Task: estimate the PBE result for SiO2 (C2) (+2% biaxial strain in the (001) plane).
Answer: a 7.817 Å, b-axis lattice constant 12.30 Å, lattice parameter c 4.924 Å, ρ_calc 1.855 g cm⁻³, mean NN distance 1.633 Å and minimum first-shell coordination distance d_min of O 1.623 Å
Experimentally, unstrained SiO2 (hexagonal) has a density of 2650 kg/m³, or 2.65 g/cm³ (298 K).

Q: What does PBE+U give for Rb2Ni4Zn2O7 (P42/mnm)?
A: The a is 10.29 Å and the lattice parameter c is 3.793 Å.

Task: estimate the PBE result for Pt2Pd2GeSi3 (Pm) ((001) biaxial strain, ε = +0.5%).
Answer: a 5.721 Å, b-axis lattice constant 3.605 Å, lattice parameter c 6.087 Å, ρ_calc 10.05 g cm⁻³, mean NN distance 2.453 Å and minimum first-shell coordination distance d_min of Si 2.415 Å

Q: What does r2SCAN give for TaNb2N3 (Pmn21) (-1.6% biaxial strain in the (001) plane)?
A: The a is 2.901 Å, the b-axis lattice constant is 8.505 Å, the lattice parameter c is 5.155 Å, the ρ_calc is 10.67 g cm⁻³, the mean NN distance is 2.202 Å and the minimum first-shell coordination distance d_min of Nb is 2.205 Å.

Q: What does PBE+D3(BJ) give for CuBiSbCl (P3m1) (external pressure of 0.5 GPa)?
A: The a is 4.003 Å, the lattice parameter c is 8.327 Å, the ρ_calc is 6.175 g cm⁻³, the mean NN distance is 2.553 Å, the minimum first-shell coordination distance d_min of Cl is 2.386 Å and the longest Cl bond length in the first coordination shell is 2.386 Å.

Q: What does PBEsol give for NbW2Si6 (C222) (under uniaxial strain of +2% in the [100] direction)?
A: The a is 4.764 Å, the b-axis lattice constant is 8.016 Å, the lattice parameter c is 6.507 Å, the ρ_calc is 8.409 g cm⁻³, the mean NN distance is 2.538 Å and the minimum first-shell coordination distance d_min of Si is 2.522 Å.

Task: estimate the PBE result for InS (Pnnm) (+2.4% biaxial strain in the (100) plane).
Answer: a 4.643 Å, b-axis lattice constant 10.94 Å, lattice parameter c 4.093 Å, ρ_calc 4.694 g cm⁻³, mean NN distance 2.555 Å and minimum first-shell coordination distance d_min of S 2.555 Å
In the lab, InS (orthorhombic, Pnnm) shows a = 4.451, b = 10.65, c = 3.946 Å (single crystal, 275 K, single-crystal X-ray diffraction, on the paper's own axes). In the lab, unstrained InS (Pnnm) shows a density of 5.18 g/cm³.

Task: estimate the PBE result for AgSbTi2O6 (R3).
Answer: a 5.209 Å, lattice parameter c 17.48 Å, ρ_calc 5.109 g cm⁻³, mean NN distance 1.986 Å, minimum first-shell coordination distance d_min of O 1.867 Å and longest O bond length in the first coordination shell 2.126 Å

Task: estimate the PBE result for CaCd2As2 (P-3m1) ((0001) biaxial strain, ε = -1%).
Answer: a 4.407 Å, lattice parameter c 7.278 Å, ρ_calc 5.626 g cm⁻³, mean NN distance 2.790 Å, minimum first-shell coordination distance d_min of As 2.721 Å and longest As bond length in the first coordination shell 3.066 Å
When unstrained CaCd2As2 (CaAl2Si2 type, P-3m1) is measured, the density is 5.74 g/cm³ (X-ray density, X-ray diffraction). When unstrained CaCd2As2 (P-3m1) is measured, a = 4.391, c = 7.184 Å.

Task: estimate the PBEsol result for V6FeNi (Pm-3).
Answer: a 4.597 Å, ρ_calc 7.183 g cm⁻³ and mean NN distance 2.350 Å

Q: What does PBE+U give for Gd3Cu2Ga7 (R-3m)?
A: The a is 5.513 Å and the lattice parameter c is 25.39 Å.

Task: estimate the r2SCAN result for spinel Sn3N4 (Fd-3m).
Answer: a 9.046 Å, ρ_calc 7.396 g cm⁻³, mean NN distance 2.123 Å, minimum first-shell coordination distance d_min of N 2.099 Å and longest N bond length in the first coordination shell 2.184 Å
In experiments on it, a = 9.014 Å (powder X-ray diffraction) and the density is 7.42 g/cm³ (γ, spinel).

Q: What does PBEsol give for W2MoSi6 (C222) (+0.5% biaxial strain in the (100) plane)?
A: The a is 4.564 Å, the b-axis lattice constant is 7.973 Å, the lattice parameter c is 6.627 Å, the ρ_calc is 8.706 g cm⁻³, the mean NN distance is 2.565 Å and the minimum first-shell coordination distance d_min of Mo is 2.573 Å.

Q: What does PBEsol give for rocksalt lanthanum monoarsenide (Fm-3m) (external pressure of 4 GPa)?
A: The a is 6.011 Å, the ρ_calc is 6.540 g cm⁻³, the mean NN distance is 3.005 Å, the minimum first-shell coordination distance d_min of La is 3.005 Å, the longest La bond length in the first coordination shell is 3.005 Å and the ΔV/V0 is -4.915 %.
In experiments on LaAs (NaCl type (B1), Fm-3m) at ambient pressure, a = 6.13 Å.

Task: estimate the PBEsol result for PtIrGeSi (Pmn21) (under uniaxial strain of -1% in the [010] direction).
Answer: a 3.612 Å, b-axis lattice constant 5.446 Å, lattice parameter c 6.113 Å, ρ_calc 13.48 g cm⁻³, mean NN distance 2.436 Å and minimum first-shell coordination distance d_min of Pt 2.447 Å

Q: What does PBEsol give for MgCdZn2O4 (P3m1) (-1.5% biaxial strain in the (0001) plane)?
A: The a is 3.266 Å, the lattice parameter c is 10.98 Å, the ρ_calc is 5.427 g cm⁻³, the mean NN distance is 1.984 Å, the minimum first-shell coordination distance d_min of Mg is 1.967 Å and the longest Mg bond length in the first coordination shell is 1.978 Å.

Q: What does PBE give for Na2Bi2S3Te (Cm)?
A: The a is 14.28 Å, the b-axis lattice constant is 4.175 Å, the lattice parameter c is 7.257 Å, the ρ_calc is 5.355 g cm⁻³, the mean NN distance is 2.868 Å and the conventional unit cell angle β is 99.50 degrees.

Q: What does r2SCAN give for BaSrZr2O6 (Cmcm)?
A: The a is 8.303 Å, the b-axis lattice constant is 8.366 Å, the lattice parameter c is 8.310 Å, the ρ_calc is 5.793 g cm⁻³ and the mean NN distance is 2.225 Å.

Q: What does PBEsol give for MgCd2 (C2/m) ((001) biaxial strain, ε = -1%)?
A: The a is 11.26 Å, the b-axis lattice constant is 3.087 Å, the lattice parameter c is 7.337 Å, the ρ_calc is 6.789 g cm⁻³, the mean NN distance is 3.020 Å and the minimum first-shell coordination distance d_min of Cd is 3.011 Å.

Q: What does PBEsol give for Sc2GaAlO6 (P-6m2) ((11-20) biaxial strain, ε = -1.2%)?
A: The a is 3.237 Å, the lattice parameter c is 11.48 Å, the ρ_calc is 4.452 g cm⁻³, the mean NN distance is 1.924 Å, the minimum first-shell coordination distance d_min of O is 1.838 Å and the longest O bond length in the first coordination shell is 2.129 Å.

Task: estimate the r2SCAN result for KScTi2O6 (Amm2).
Answer: a 7.657 Å, b-axis lattice constant 5.440 Å, lattice parameter c 5.687 Å, ρ_calc 3.866 g cm⁻³ and mean NN distance 1.969 Å

Task: estimate the LDA result for Ni4GeSi3 (Pm).
Answer: a 5.135 Å, b-axis lattice constant 3.338 Å, lattice parameter c 5.534 Å, ρ_calc 6.856 g cm⁻³, mean NN distance 2.258 Å and conventional unit cell angle β 90.06 degrees

Q: What does PBEsol give for Sc4InN5 (C2/m) (under uniaxial strain of +0.8% in the [001] direction)?
A: The a is 10.56 Å, the b-axis lattice constant is 3.193 Å, the lattice parameter c is 7.863 Å, the ρ_calc is 5.253 g cm⁻³, the mean NN distance is 2.215 Å and the minimum first-shell coordination distance d_min of In is 2.317 Å.

Task: estimate the PBE result for Zn4P2S (P4/mmm).
Answer: a 5.035 Å, lattice parameter c 4.978 Å, ρ_calc 4.678 g cm⁻³ and mean NN distance 2.493 Å